Calculated properties

## SrCo2Pb2 in I4/mmm, on the lattice of SrCo2Sn2
PBEsol results
remark: without LO-TO splitting
highest Γ-point phonon frequency: 238 cm⁻¹

## spinel CdGa2O4 in Fd-3m
r2SCAN results
remark: without LO-TO splitting
highest Γ-point phonon frequency: 720 cm⁻¹

## rock-salt cesium iodide
r2SCAN results
remark: without LO-TO splitting
highest Γ-point phonon frequency: 62 cm⁻¹
measured: CsI (Pm-3m): highest zone-centre phonon 63.7 cm⁻¹ (give or take 1.7)

## Ag2 Al1 Pd2 in I4/mmm
HSE06 results
remark: without LO-TO splitting
highest Γ-point phonon frequency: 330 cm⁻¹

## ordered Cs₁.₅RbLi₀.₅Sb in R3̄m
r2SCAN results
remark: without LO-TO splitting
highest Γ-point phonon frequency: 455 cm⁻¹

## ordered Na₀.₅Rb₀.₅BiO₂ in C2
SevenNet-0 (machine-learned potential) results
remark: without LO-TO splitting
highest Γ-point phonon frequency: 539 cm⁻¹

## MoRuIrO6 in P3m1, +0.5% biaxial strain in the (0001) plane
PET-OMat-S (machine-learned potential) results
remark: without LO-TO splitting
highest Γ-point phonon frequency: 595 cm⁻¹

## ordered Al₀.₅Ga₀.₅Sb₀.₂₅As₀.₇₅ in Pmm2, +1.5% biaxial strain in the (001) plane
LDA results
remark: without LO-TO splitting
highest Γ-point phonon frequency: 367 cm⁻¹

## Ca1 F5 Zn1 in C2/c, on the lattice of SrZnF5
r2SCAN results
remark: without LO-TO splitting
highest Γ-point phonon frequency: 509 cm⁻¹

## Co4 Fe1 Ru3 in Im3̄m
r2SCAN results
remark: without LO-TO splitting
highest Γ-point phonon frequency: 291 cm⁻¹

## Ag1 Na1 O1 in Cmme
PBEsol results
remark: without LO-TO splitting
highest Γ-point phonon frequency: 476 cm⁻¹

## AlIn3GeO8 in Cm
r2SCAN results
remark: without LO-TO splitting
highest Γ-point phonon frequency: 783 cm⁻¹